Computed values

r²SCAN+rVV10 gives RP Ca3Ti2O7 ((001) film at -2% biaxial strain, space group Cmc21, the ideal Ruddlesden-Popper cell's axes a ≤ b) (remark: not checked against measurements) a lattice parameter along the a axis of 3.747 Å, a unit-cell edge length b of 3.747 Å, a lattice constant c of 19.770 Å, a V per formula unit of 138.80 Å3 and a ⟨B–X–B⟩ angle (B = octahedral cation, X = bridging anion) of 155.6 deg.

r²SCAN+rVV10 gives wz-AlN:Zn,Ta with 4.17% Zn and 2.08% Ta as percentages of all cation sites (stress-free, one quasi-random Al45Zn2TaN48 cell) (remark: not checked against measurements) a cell parameter a of 3.118 Å and a c of 4.989 Å.

PBEsol gives zinc blende Ga0.75Sc0.25N doped with 50% Al on the cation sites (stress-free, one quasi-random Al24Sc12Ga12N48 cell) a cell parameter a of 4.524 Å.

PBEsol predicts that perovskite SrTiO3 with 1 La for Sr and 1 Al for Ti in 4 formula units (lowest arrangement found, (001) film at +1% biaxial strain, space group P1, pseudocubic axes a ≤ b) (remark: not checked against measurements; for one orientation of the dopants) has a lattice parameter along the a axis of 3.898 Å, a unit-cell edge length b of 3.898 Å, a lattice constant c of 3.841 Å, a V per formula unit of 58.37 Å3, a ⟨B–X–B⟩ angle (B = octahedral cation, X = bridging anion) of 168.8 deg and a largest absolute difference between a cell angle and 90° of 0.2 deg.

r²SCAN gives CrB-type AlZr (axes a < c < b) a unit-cell edge length a of 3.369 Å, a cell parameter along the b axis of 10.904 Å and a lattice constant c of 4.275 Å. Experiment gives AlZr (Cmcm) a = 3.359, b = 10.887, c = 4.274 Å (polycrystal, X-ray powder films, on the paper's own axes).

HSE06 predicts that wurtzite AlN with Mg on 16.7% of the cation sites and Ta on 8.33% of the cation sites (stress-free, one quasi-random Al36Mg8Ta4N48 cell) (remark: not checked against measurements) has a cell parameter a of 3.182 Å and a c of 5.021 Å.

r²SCAN predicts that Ni16La7 in I-42m, #121 has a unit-cell edge length a of 7.268 Å and a lattice constant c of 14.379 Å. Measurements on Ni16La7 (I-42m) find a = 7.355, c = 14.51 Å (diffraction).

PBEsol gives zinc blende Al0.67Sc0.33N doped with Ti on 18.8% of cation sites, charge-compensated by cation vacancies on 6.25% of cation sites (stress-free, one quasi-random Al20Sc16Ti9N48 cell) (remark: not checked against measurements) a cell parameter a of 4.566 Å.

r²SCAN gives B19 AuCd in Pmma a unit-cell edge length a of 4.7929 Å, a cell parameter along the b axis of 3.1904 Å and a lattice constant c of 4.9176 Å. In the lab, it shows a = 4.766, b = 3.151, c = 4.859 Å (on the paper's own axes).

r²SCAN gives Au3Sr7 in P63mc, #186 a unit-cell edge length a of 11.084 Å and a lattice constant c of 7.242 Å. As measured, it has a = 11.07, c = 7.161 Å (diffraction).

HSE06 gives wurtzite AlN doped with Be on 12.5% of cation sites and charge-compensated by vacancies on 4.17% of the N sites (stress-free, one quasi-random Al42Be6N46 cell) (remark: not checked against measurements) a cell parameter a of 3.091 Å and a c of 4.933 Å.

PBEsol predicts that Lu- and Ta-codoped o-Hf0.5Zr0.5O2 (Pca2₁), Lu at 6.25% and Ta at 6.25% of the cation sublattice (stress-free, one quasi-random Hf14Zr14Lu2Ta2O64 cell) (remark: not checked against measurements) has a cell parameter a of 5.243 Å, a cell parameter b of 5.036 Å and a c of 5.060 Å.

HSE06 predicts that wurtzite Ga0.75Sc0.25N alloyed with B at 2.08% of the cation sites (stress-free, one quasi-random Ga35Sc12BN48 cell) (remark: not checked against measurements) has a cell parameter a of 3.262 Å and a c of 5.172 Å.

r²SCAN+rVV10 gives La-substituted CaTiO3 perovskite (2 La replacing Ca, 1 Ca vacancy, 8-f.u. cell) (lowest arrangement found, stress-free, space group Pmm2, pseudocubic axes a ≤ b ≤ c) (remark: not checked against measurements) a lattice parameter along the a axis of 3.820 Å, a unit-cell edge length b of 3.829 Å, a lattice constant c of 3.870 Å and a V per formula unit of 56.62 Å3.

PBEsol predicts that magnesium-doped HfO2 in the polar Pca2_1 phase, Mg on 3.12% of cation sites with compensating V_O on 1.56% of O sites ((001) film at -2% biaxial strain, one quasi-random Hf31MgO63 cell) (remark: not checked against measurements) has a cell parameter a of 5.116 Å, a cell parameter b of 4.915 Å and a c of 5.122 Å.

PBEsol predicts that SnNb2C MAX phase has a unit-cell edge length a of 3.2301 Å and a lattice constant c of 13.7607 Å. When it is measured, a = 3.227, c = 13.874 Å (synchrotron powder X-ray diffraction).